Computed values

Formula	Space group	Case	expt.	Method	Remark	Result
Ge2Hf6Pt	P31m	gold substitutional on platinum, sublattice concentration 1/6	-	DFT-PBEsol	-	density of states within about 0.4 eV of the Fermi level 0.827 states/eV per atom
BiC2Y4Zn	P-6m2	-	-	DFT-r2SCAN	-	computed band gap 0.00 eV
AgCu3	P4/nmm	(0 0 1)-oriented surface, d_slab = 13.7 Å	-	DFT-PBEsol	-	density of states within about 0.2 eV of the Fermi level 0.289 states/eV per atom
Ba2PdAu3Ga4	P-4m2	neutral Ba vacancy, 30-atom cell, from the pure elements	-	r²SCAN+SOC	doubtful: it includes the strain energy of another functional's geometry	formation energy 3.48 eV
La3CuGeS7	P63	Ag substituting for Cu, 1 in 4	undoped La3CuGeS7 (P63): band gap 2.57 eV	DFT-HSE06	-	computed widest gap near the Fermi level 2.731 eV; computed gap between filled and empty levels 2.731 eV
BaClNSr	R3m	-	-	DD-r²SCANH	-	computed widest gap near the Fermi level 3.204 eV; computed gap between filled and empty levels 3.204 eV
Br2La2Si	C2/m	-	-	MACE-MPA-0+D3(BJ) (machine-learned potential)	-	volume 33.7 Å³ per atom
S3TeW2	P3m1	neutral sulfur-on-tellurium antisite defect (site 2 of 2), 36 atoms/cell	-	HLE16	-	computed gap between filled and empty levels 0.000 eV
PdS2V	P-6m2	(11-20)-oriented surface, d_slab = 7.7 Å	-	r²SCAN+SOC	-	density of states within about 0.2 eV of the Fermi level 0.645 states/eV per atom
Ti4SnBiN2	P-6m2	neutral N vacancy, 32-atom cell	-	DFT-r2SCAN	-	mean outward shift of the defect site's first shell of neighbours 0.051 Å; largest shift of a host atom 0.062 Å
C3Cr2Ta4	P3m1	neutral chromium monovacancy (site 1 of 2), 36 atoms/cell	-	DFT-HSE06	-	density of states within about 0.4 eV of the Fermi level 0.314 states/eV per atom
open-framework silicon (Si24)	-	lithium substitutional (site 2 of 3), sublattice concentration 1/36	-	DFT-PBEsol	-	lattice constant a 3.749 Å; lattice constant b 10.67 Å; lattice constant c 12.58 Å; mean distance from the doped site to its 4 nearest neighbours 2.699 Å; change in volume per atom -2.891 %
Al2MnV	F-43m	-	-	DFT-HSE06	-	electron effective mass 0.55 electron masses
Se3Sn2Te	Pm	nanosheet, number of layers: 2	-	HSE06+D3	-	computed smallest direct gap 0.588 eV
V3Cr4	R-3	Ti substituting for Cr (next to 8 Cr), 1 in 16	-	DFT (LDA)	-	density of states within about 0.4 eV of the Fermi level 1.026 states/eV per atom
BiCs2Li	Cmcm	arsenic substitutional on bismuth, sublattice concentration 1/8	-	r²SCAN+rVV10	-	substitution energy -0.02 eV
CeC3O6H3	R3m	neutral lithium interstitial defect, pure-element reservoirs, 26-atom supercell	-	MACE-MPA-0 (machine-learned potential)	-	formation energy -1.01 eV
Cu2S3SeSiZn	Cm	silver substitutional on copper, sublattice concentration 1/8	-	r²SCAN+rVV10	-	computed widest gap near the Fermi level 1.423 eV; computed gap between filled and empty levels 1.423 eV
HfTi4W	Cmmm	-	-	r²SCAN+SOC	-	volume 17.9 Å³ per atom
CaGa2GePd	I4mm	(1 0 0)-oriented surface, d_slab = 4.1 Å	-	PBEsol+SOC	doubtful: it includes the strain energy of another functional's geometry	surface energy 1.06 J/m²
CsClF6	R-3	-	-	DFT-PBEsol	doubtful	electron effective mass 3.02 electron masses
Li3NbO4	I-43m	Mn substituting for Li, 1 in 12	-	TASK	-	net spin moment of the cell 4 μB; largest spin moment on one atom 4.383 μB
Al2Cu2HfPd2Zr	P-4m2	zinc substitutional on aluminum (site 1 of 2), sublattice concentration 1/8	-	DFT-r2SCAN	-	lattice constant a 4.451 Å; lattice constant c 6.316 Å; mean distance from the doped site to its 8 nearest neighbours 2.743 Å; change in volume per atom -0.173 %
Cd5S3Te2	R3m	(11-20)-oriented surface, d_slab = 8.6 Å	-	DFT-r2SCAN	-	ionization energy 5.81 eV